Simulation summary

Cu2AgAsS4 in Pmn21 was studied in HSE06, where its ρ_calc equals 4.584 g/cm³, its average nearest-neighbor distance equals 2.268 Å, its lattice constant a equals 7.799 Å, its cell parameter along the b axis equals 6.463 Å, its lattice parameter c equals 6.297 Å and its average distance between As and its 4 nearest neighbours equals 2.201 Å. BiTlCl6 in P312 was studied in HSE06+D3, where its ρ_calc equals 4.169 g/cm³, its average nearest-neighbor distance equals 2.617 Å, its lattice constant a equals 6.814 Å, its lattice parameter c equals 6.201 Å and its average nearest-neighbor distance at the 6-coordinate Tl site equals 2.603 Å. Within r2SCAN, In4C3 in R-3m is found to have a ρ_calc of 6.928 g/cm³, an average nearest-neighbor distance of 2.234 Å, a lattice constant a of 3.746 Å, a lattice parameter c of 29.30 Å and an average distance from the In site to the atoms in its nearest-neighbour shell of 2.295 Å. LaSb2 in P21/c was studied in PBEsol, where its ρ_calc equals 7.212 g/cm³, its average nearest-neighbor distance equals 3.018 Å, its lattice constant a equals 4.447 Å, its cell parameter along the b axis equals 7.298 Å, its lattice parameter c equals 11.46 Å and its β angle of the conventional unit cell equals 108.8 °. PbCd5Se6 in C2/m was studied in PBEsol, where its ρ_calc equals 7.417 g/cm³, its average nearest-neighbor distance equals 2.781 Å, its lattice constant a equals 6.977 Å, its cell parameter along the b axis equals 12.09 Å, its lattice parameter c equals 6.988 Å and its β angle of the conventional unit cell equals 109.3 °. TaMoW6 in P4/mmm was studied in r2SCAN, where its ρ_calc equals 17.81 g/cm³, its average nearest-neighbor distance equals 2.749 Å, its lattice constant a equals 4.498 Å, its lattice parameter c equals 6.357 Å and its average nearest-neighbor distance at the 8-coordinate Mo site equals 2.744 Å. In experiments on SrCN2 (R-3m), a = 3.973, c = 15.028 Å (293 K, diffraction). beta-strontium cyanamide in R-3m was studied in r2SCAN, where its ρ_calc equals 3.072 g/cm³, its average nearest-neighbor distance equals 1.582 Å, its lattice constant a equals 3.975 Å, its lattice parameter c equals 15.13 Å and its average nearest-neighbor distance at the 6-coordinate Sr site equals 2.632 Å. AgCaI5Br in P1 was studied in PBEsol, where its ρ_calc equals 4.912 g/cm³, its average nearest-neighbor distance equals 2.774 Å, its lattice constant a equals 4.560 Å, its cell parameter along the b axis equals 7.435 Å, its lattice parameter c equals 8.699 Å and its average nearest-neighbor distance at the 8-coordinate Ca site equals 3.364 Å.